Computed values

- AuRb<sub>2</sub>I<sub>4</sub> (space group P4/mmm, No. 123): r²SCAN bulk modulus 9 GPa
- DyAlO3 (space group Pnma): r2SCAN0 (remark: 4f moments left out) net moment 0.00 μB per atom
- Ag2HgSnTe4 (space group I-42m): r2SCAN+rVV10 shear modulus 13 GPa, Young's modulus 34 GPa
- Na3Cd2Cl7 (space group Cmc21): r²SCAN density 3.13 g/cm³, energy above competing phases 21 meV/atom, cohesive energy 2.93 eV/atom
- Ga<sub>2</sub>Ca<sub>3</sub>Si<sub>3</sub>O<sub>12</sub>(110) slab (space group Ia-3d, No. 230): r²SCAN ionization potential 6.00 eV
- InGa3N4 (space group Cm), (010) surface: r²SCAN ionization potential 5.70 eV
- Ga2Te3 (space group Imm2): HSE computed band gap 0.95 eV [experiment: Ga2Te3 (sphalerite, F-43m): band gap 1.35 eV (298 K)]
- Pd2HfIn (space group Fm-3m), (110) surface: DFT-LDA work function 4.48 eV
- La<sub>2</sub>BaO<sub>2</sub>(107) slab (space group I4/mmm, No. 139): r²SCAN surface energy 0.49 J/m²
- lanthanum chromate(V) (space group P2<sub>1</sub>/c, No. 14): r2SCAN+U (remark: the magnetic order is undecided) net moment 0.17 μB per atom
- GeAsSe (space group Pnna, No. 52): HSE computed least direct gap 2.38 eV, computed band gap with spin-orbit coupling 2.25 eV
- strontium orthosilicate (space group Cmc2<sub>1</sub>, No. 36): r2SCAN0 electronic permittivity 3.34, lowest optical vibration at Γ -317 cm⁻¹, highest vibration at Γ, with the longitudinal shift 965 cm⁻¹
- double perovskite YSr<sub>2</sub>SbO<sub>6</sub>: HSE computed least direct gap 5.85 eV
- hexagonal gallium telluride, donors: 10, acceptors: 10, bias: 0.8: HSE06 with spin-orbit coupling computed excess of its least direct gap over that gap 0.62 eV, density-of-states mass of the n side's electrons 0.59 mₑ
- Cd<sub>3</sub>Li<sub>8</sub> (space group R-3m, No. 166): r²SCAN volume 18.3 Å³ per atom
- Al<sub>2</sub>Fe<sub>3</sub>Si<sub>3</sub>(011) slab (space group P-1, No. 2), nonmagnetic calculation: r²SCAN surface energy 2.11 J/m²
- AlCl3 (space group C2/m): a photodiode's simulation (drift-diffusion, with HSE06's gap and AMSET on r2SCAN's bands) (remark: for evenly absorbed light, since the calculation absorbs none) photodiode bandwidth 2.4582 GHz, saturation current density 646.3 A/cm²
- ZnIn2Se4 (space group I-4): r2SCAN+rVV10 (remark: without LO-TO splitting) top optical phonon 220 cm⁻¹
- ScW2Al4 (space group I4/mmm): GGA-PBEsol density 7.56 g/cm³, energy above competing phases 48 meV/atom, states at Fermi level 0.45 per eV per atom
- Sc<sub>2</sub>LiO<sub>3</sub> (space group Cmmm, No. 65): r²SCAN spread of the superconducting gap over the Fermi surface in r2SCAN 177 %, coherence length without defects in r2SCAN 296 nm, London penetration depth without defects in r2SCAN 52 nm, product of λ and the phonons' mean square energy in r2SCAN 803 meV², logarithmic mean energy of the phonons that couple 37.5 meV
- AlCdCuTe<sub>3</sub> (space group Cc, No. 9), temperature: 300: HSE lattice thermal conductivity in its best direction at 300 K by the Boltzmann equation in HSE06 4.64 W/(m K), mean lattice thermal conductivity with one isotope of each element at 300 K by the Boltzmann equation in HSE06 4.26 W/(m K), share of the heat-carrying phonons' scattering that is by four-phonon collisions at 300 K by the Boltzmann equation in HSE06 14.0 %, free path beyond which half of the heat is carried at 300 K by the Boltzmann equation in HSE06 168.7 nm, lattice thermal conductivity along a at 300 K by the Boltzmann equation in HSE06 4.34 W/(m K), lattice thermal conductivity along b at 300 K by the Boltzmann equation in HSE06 3.86 W/(m K)
- Ga<sub>4</sub>GeSb<sub>2</sub>Te (space group I-42m, No. 121): HSE energy of formation -0.25 eV per atom
- AlZn<sub>2</sub>Ti<sub>5</sub> (space group P4/mmm, No. 123): r²SCAN (remark: the magnetic order is undecided) largest atomic moment 0.71 μB, magnetisation 0.00 T, size of the spin polarisation at Fermi level 0.00 %
- YF3 (space group P-3c1): r²SCAN volume 11.5 Å³ per atom [experiment: YF3 (Pnma): volume 11.95 Å³/atom (diffraction)]